{"compound": "In₂TeP", "space_group": "No. 166", "method": "DFT (r2SCAN)", "heat of formation [eV atom⁻¹]": -0.27}
{"compound": "SnSiO₄", "space_group": "No. 3", "method": "DFT (r2SCAN)", "remark": "doubtful: it includes the strain energy of another functional's geometry", "heat of formation [eV atom⁻¹]": -2.25}
{"compound": "VMo2CrN4", "space_group": "P-6m2", "method": "MACE-MPA-0 (machine-learned potential)", "heat of formation [eV atom⁻¹]": -0.56}
{"compound": "Ni₄GeSi₃", "space_group": "No. 4", "method": "MACE-MPA-0 (machine-learned potential)", "heat of formation [eV atom⁻¹]": -0.46}
{"compound": "As₈Se₉", "space_group": "No. 166", "method": "MACE-MPA-0 (machine-learned potential)", "remark": "doubtful: it includes the strain energy of another functional's geometry", "heat of formation [eV atom⁻¹]": -0.06}
{"compound": "CoGe3", "space_group": "P42/mnm", "method": "PET-OMat-S (machine-learned potential)", "heat of formation [eV atom⁻¹]": 0.10}
{"compound": "Cu₈SbAs₃", "space_group": "No. 38", "method": "MACE-MPA-0 (machine-learned potential)", "heat of formation [eV atom⁻¹]": 0.03}
{"compound": "Na₃ScF₂Br₄", "space_group": "No. 139", "method": "PET-MAD-S 1.6 (machine-learned potential)", "heat of formation [eV atom⁻¹]": -2.36}
{"compound": "Bi₂FeAlO₆", "space_group": "No. 146", "method": "LAK", "remark": "not the ground state; doubtful: it includes the strain energy of another functional's geometry", "heat of formation [eV atom⁻¹]": -1.94}
{"compound": "Ta₂NbCN₂", "space_group": "No. 187", "method": "DFT (PBEsol)", "heat of formation [eV atom⁻¹]": -1.03}
{"compound": "MgCdZn₂Se₄", "space_group": "No. 6", "method": "DFT (PBE)", "heat of formation [eV atom⁻¹]": -0.81}
{"compound": "YScO₃", "space_group": "No. 140", "method": "DFT (r2SCAN)", "heat of formation [eV atom⁻¹]": -3.70}
{"compound": "Mg₂AuGe", "space_group": "No. 216", "method": "DFT (r2SCAN)", "heat of formation [eV atom⁻¹]": -0.05}
{"compound": "Sr₂PbSnF₈", "space_group": "No. 99", "method": "MS2", "remark": "doubtful: it includes the strain energy of another functional's geometry", "heat of formation [eV atom⁻¹]": -3.07}
{"compound": "Tl₄FeF₇", "space_group": "No. 216", "method": "PBE+U", "heat of formation [eV atom⁻¹]": -2.17}
{"compound": "CTi3O8", "space_group": "R3m", "method": "DFT (PBE)", "remark": "doubtful: it includes the strain energy of another functional's geometry", "heat of formation [eV atom⁻¹]": -2.43}
{"compound": "TaMoC₂", "space_group": "No. 123", "method": "r2SCAN+D3(BJ)", "heat of formation [eV atom⁻¹]": -0.32}
{"compound": "PbCdSe₂", "space_group": "No. 160", "method": "DFT (PBE)", "heat of formation [eV atom⁻¹]": -0.49}
{"compound": "CoTi", "space_group": "No. 221", "method": "DFT (PBEsol)", "heat of formation [eV atom⁻¹]": -0.41, "experiment": "formation enthalpy = -82.6 kJ/mol (298 K, direct synthesis calorimetry)"}
{"compound": "Ti₄Si₃Ge", "space_group": "No. 10", "method": "DFT (PBEsol)", "remark": "doubtful: it includes the strain energy of another functional's geometry", "heat of formation [eV atom⁻¹]": -0.58}
{"compound": "Cd2AsI", "system": "sheet", "method": "PET-OMat-S (machine-learned potential)", "heat of formation [eV atom⁻¹]": -0.30}
{"compound": "ZrMoN₂", "space_group": "No. 166", "method": "DFT (r2SCAN)", "remark": "doubtful: it includes the strain energy of another functional's geometry", "heat of formation [eV atom⁻¹]": -1.10}
{"compound": "Sr₂ZrSnO₆", "space_group": "No. 123", "method": "DFT-LDA", "heat of formation [eV atom⁻¹]": -3.15}
{"compound": "Fe₂CoPt", "space_group": "No. 47", "method": "SevenNet-0 (machine-learned potential)", "heat of formation [eV atom⁻¹]": -0.11}
{"compound": "Fe₃Ag", "space_group": "No. 221", "method": "DFT (r2SCAN)", "heat of formation [eV atom⁻¹]": 0.33}
{"compound": "Ba3WS6", "space_group": "Fm-3m", "method": "rSCAN", "remark": "doubtful: it includes the strain energy of another functional's geometry", "heat of formation [eV atom⁻¹]": -1.47}
{"compound": "PdCo", "space_group": "No. 166", "method": "optB86b-vdW", "remark": "not the ground state; doubtful: it includes the strain energy of another functional's geometry", "heat of formation [eV atom⁻¹]": 0.17}
{"compound": "PtNi₄CuAl₆", "space_group": "No. 6", "method": "DFT (PBEsol)", "heat of formation [eV atom⁻¹]": -0.66}
{"compound": "In₃Ag₅O₄", "space_group": "No. 6", "method": "DFT (PBEsol)", "heat of formation [eV atom⁻¹]": -0.39}
{"compound": "HfZrNb2O8", "space_group": "Pmm2", "method": "DFT (PBEsol)", "heat of formation [eV atom⁻¹]": -2.98}
{"compound": "NaSnP", "space_group": "No. 129", "method": "revPBE", "remark": "doubtful: it includes the strain energy of another functional's geometry", "heat of formation [eV atom⁻¹]": -0.06}
{"compound": "Al₃NP₂", "space_group": "No. 156", "method": "DFT (PBE)", "heat of formation [eV atom⁻¹]": -0.59}